{"compound": "cesium lead tribromide", "space_group": "No. 63", "method": "r2SCAN with spin-orbit coupling", "VBM spin splitting (r2SCAN) [meV]": 0.000, "r2SCAN Rashba coefficient αR at the valence band maximum [eV Å]": 0.00, "r²SCAN spin-splitting energy ΔE at the CBM [meV]": 0.000, "r2SCAN Rashba coefficient αR at the CBM [eV Å]": 0.00, "valley splitting at the valence band maximum (r2SCAN) [meV]": 0.000}
{"compound": "RbTlO2", "space_group": "R-3m", "method": "hybrid DFT (HSE06)", "magnetic moment [μB/atom]": 0.00}
{"compound": "L11 CoPt", "space_group": "R-3m", "method": "DFT (r2SCAN)", "V/N [Å^3/atom]": 13.4, "measured": "CoPt (P4/mmm): volume 13.34 Å³/atom (diffraction)"}
{"compound": "KTlO2", "space_group": "No. 166", "method": "hybrid DFT (HSE06)", "V/N [Å^3/atom]": 15.6}
{"compound": "Mg3Zn", "space_group": "No. 194", "method": "DFT (r2SCAN)", "smallest unscreened plasma frequency for any polarisation direction [eV]": 5.99, "largest principal value of the plasma frequency tensor [eV]": 6.42, "Fermi velocity (RMS average) [10⁵ m/s]": 9.94, "electron mean free path–resistivity product λρ_0 [10⁻¹⁶ Ω m²]": 13.0, "ρ0λ along the optimal transport axis [10⁻¹⁶ Ω m²]": 12.7, "(ρλ)_max (worst axis) [10⁻¹⁶ Ω m²]": 13.8}
{"compound": "trigonal rubidium hexafluorogermanate", "method": "DFT (r2SCAN)", "magnetic moment [μB/atom]": 0.00}
{"compound": "CeCoSi2", "space_group": "Cmcm", "method": "DFT (r2SCAN)", "V/N [Å^3/atom]": 16.6}
{"compound": "antifluorite lithium telluride", "method": "DFT (r2SCAN)", "ΔHf [eV/atom]": -1.20, "measured": "formation enthalpy -85 kcal/mol (298 K)"}
{"compound": "Ca2BiH2", "space_group": "I4/mmm", "method": "DFT (r2SCAN)", "ΔHf [eV/atom]": -0.83}
{"compound": "half-Heusler LiAlGe", "method": "DFT (r2SCAN)", "ΔHf [eV/atom]": -0.36}
{"compound": "LiZnSb", "space_group": "F-43m", "method": "HSE06+D3", "calculated Eg^dir [eV]": 1.93, "theoretical density [g/cm³]": 5.37, "energy relative to the most stable decomposition products [meV per atom]": 17, "measured": "LiZnSb (GaGeLi type, P63mc): density 5.222 g/cm³"}
{"compound": "scandium oxyiodide", "space_group": "No. 12", "method": "r2SCAN+D4", "minimum energy spacing between the highest and second-highest valence bands near the band edge [eV]": 0.01, "minimum eigenvalue of the hole effective-mass tensor [m₀]": 0.29, "hole effective mass in the heaviest direction [m₀]": 39.31, "splitting between the top two valence bands at the VBM [eV]": 0.04, "average in-plane mh* [m₀]": 0.53}